Simulation summary

* Al2Cu3Ni3 [P-4m2], (110) in-plane biaxial strain of -1.5%: PBEsol DOS near EF (about ±0.2 eV) 0.346 states/eV per atom, strain energy per atom 5.256 meV atom⁻¹, average in-plane stress (tensile positive) -4.876 GPa
* B4Ge [R-3m]: PET-OMat-S (machine-learned potential) atomic volume 10 Å³ per atom
* MgS2 [R-3m], initial space group R-3m: PBE wavenumber of the lowest-lying optical phonon at the Brillouin zone centre (negative if imaginary) 164.1 1/cm
* beta-GaSe, (0001) in-plane biaxial strain of +0.8%: HSE06@PBE calculated minimum direct band gap 1.394 eV [expt.: unstrained GaSe (P63/mmc): smallest direct gap = 1.97 eV (powder, diffuse reflectance)]
* BiSnInAg9 [P3m1]: MS2 DOS near EF (about ±0.4 eV) 0.323 states/eV per atom
* RePtSe4 [P3m1]: rev-vdW-DF2 atomic volume 22 Å³ per atom
* B5AlN6 [R3], +1% [0001] uniaxial strain: PBE atomic volume 7 Å³ per atom
* Ag2BaO2 [P-3m1]: SevenNet-0 (machine-learned potential) (remark: doubtful: it relaxed to a cell whose proportions differ from the given one's by over 8%) atomic volume 19 Å³ per atom
* zinc-blende GaP, (110) in-plane biaxial strain of +2%: PET-OMAD-S (machine-learned potential) strain energy per atom 8.209 meV atom⁻¹, average in-plane stress (tensile positive) 3.196 GPa
* Cr2PtO4 [Imma]: PBE+U maximum local spin moment 3.710 Bohr magnetons
* Ag3Pt [Pm-3m]: PW91 wavenumber of the lowest-lying optical phonon at the Brillouin zone centre (negative if imaginary) 106.3 1/cm
* Zr2TiO6 [P-3m1]: HSE06 calculated band gap 3.5 eV
* MoTiN2 [Pmm2], +2% biaxial strain parallel to (100), zero out-of-plane strain: PET-OMat-S (machine-learned potential) strain energy per atom 17.82 meV atom⁻¹, average in-plane stress (tensile positive) 13.67 GPa
* NbFeBa2O6 [P4/mmm], (001) in-plane biaxial strain of +1.5%: PBEsol strain perpendicular to the (001) plane -1.452 %
* Sn2STe [P4/mmm], in the Ge2STe lattice: r²SCAN DOS near EF (about ±0.2 eV) 0.152 states/eV per atom, ⟨vF⟩ 5.379 10⁵ m/s
* CdCl2 [R-3m], (0001) in-plane biaxial strain of -0.75%: LDA wavenumber of the lowest-lying optical phonon at the Brillouin zone centre (negative if imaginary) 136.3 1/cm
* zinc-blende SnC: PBEsol calculated band gap 0.8 eV
* FeHfSr2O6 [Fm-3m], +1.6% biaxial strain parallel to (001), zero out-of-plane strain: PBEsol DOS near EF (about ±0.2 eV) 0.384 states/eV per atom, spin polarization near EF -99.99 %, maximum local spin moment 1.669 Bohr magnetons
* SnGe7 [Cm], +1% biaxial strain in the (001) plane: PBEsol DOS near EF (about ±0.2 eV) 0.039 states/eV per atom, strain energy per atom 1.643 meV atom⁻¹, average in-plane stress (tensile positive) 1.196 GPa
* MoBaSb2 [I4/mmm]: LDA (remark: doubtful: it includes the strain energy of another functional's geometry) heat of formation -0.4 eV atom⁻¹
* Cu4ClI3 [Cm], under 0.5 GPa: LDA atomic volume 24 Å³ per atom
* In2GaAlO6 [R3], +2.4% uniaxial strain along [1-100]: MACE-MPA-0 (machine-learned potential) strain energy per atom 4.423 meV atom⁻¹, σ_uniaxial (tensile > 0) 5.303 GPa
* NbW2S5Se, sheet, +3% uniaxial strain along a shortest lattice vector: PBE lateral strain ε_lat (in-plane) -0.793 %
* FeKSe2 [C2/c]: PBEsol (remark: doubtful: the gap is so narrow that the bands may be inverted) directional harmonic mean hole mass ⟨1/mh*⟩⁻¹ 0.955 mₑ